HSE06@PBE predicts that a (100)-oriented surface of ordered Hf₀.₅Zr₀.₅O₂ (Pmmn) (5.4 Å slab) has a calculated E_g (direct) of 4.344 eV.
PBEsol gives a (001)-oriented surface of anticotunnite dicesium selenide (5.3 Å slab) a calculated E_g (direct) of 1.384 eV.
HSE06 predicts that a (0001)-cut slab of magnesium titanium trioxide (ca. 9 Å thick, outermost titanium exchanged for germanium) has a calculated E_g (direct) of 5.118 eV.
HSE06@PBE gives Sb2Se2Te (R3m) (remark: doubtful: the step to a band edge, which was taken from another method's bands, may not hold here) a calculated E_g (direct) of 0.216 eV.
LDA gives ZrGeTe₄ (Cmc2₁) a calculated E_g (direct) of 0.492 eV.
HSE06@PBE gives a (100)-oriented surface of Ga₂AlSb₃ (Imm2) (6.6 Å slab) a calculated E_g (direct) of 1.082 eV.
HSE06@PBE predicts that SiGe (P-6m2) has a calculated E_g (direct) of 1.083 eV.
HSE06@PBE gives a freestanding sheet of Hf₂ZrSe₆ (C2/m) (2L) a calculated E_g (direct) of 1.368 eV.
HSE06@PBE predicts that a (11-20)-oriented surface of wurtzite boron nitride (12.7 Å slab) has a calculated E_g (direct) of 5.771 eV. When BN (hexagonal (layered), P63/mmc) is measured, the smallest direct gap is 6.42 eV (film, 300 K, photocurrent excitation spectroscopy).
PBEsol gives h-magnesium monoxide (P6₃/mmc) a calculated E_g (direct) of 3.163 eV. As measured, MgO (rock-salt, Fm-3m) has a band gap of 7.8 eV (approximate).
HSE06@PBE predicts that a (0001)-oriented surface of ilmenite-type magnesium metagermanate (13.9 Å slab) has a calculated E_g (direct) of 5.404 eV. As measured, bulk MgGeO3 (Pbca) has an optical gap of 5.68 eV (polycrystal, 295 K, diffuse reflectance).
HSE06@PBE gives a (11-20)-oriented surface of ferroelectric lithium metatantalate (R3c) (7.7 Å slab) a calculated E_g (direct) of 4.946 eV. When bulk LiTaO3 (R3c) is measured, the smallest direct gap is 4.9 eV (298 K).
PBEsol gives a (11-20)-oriented surface of GeSnSSe (R3m) (6.0 Å slab) a calculated E_g (direct) of 0.658 eV.
r2SCAN predicts that a (0001)-oriented surface of tin(IV) oxide (P3₁21) (12.8 Å slab) has a calculated E_g (direct) of 2.127 eV. Experiment gives bulk SnO2 (P42/mnm) a band gap of 3.6 eV (300 K, optical).
HSE06@PBE predicts that CdZn₂S₃ (I-4m2) has a calculated E_g (direct) of 2.559 eV.
HSEsol gives a (110)-oriented surface of rock-salt sodium iodide (11.3 Å slab) a calculated E_g (direct) of 4.145 eV. As measured, bulk NaI (Fm-3m) has a band gap of 5.89 eV.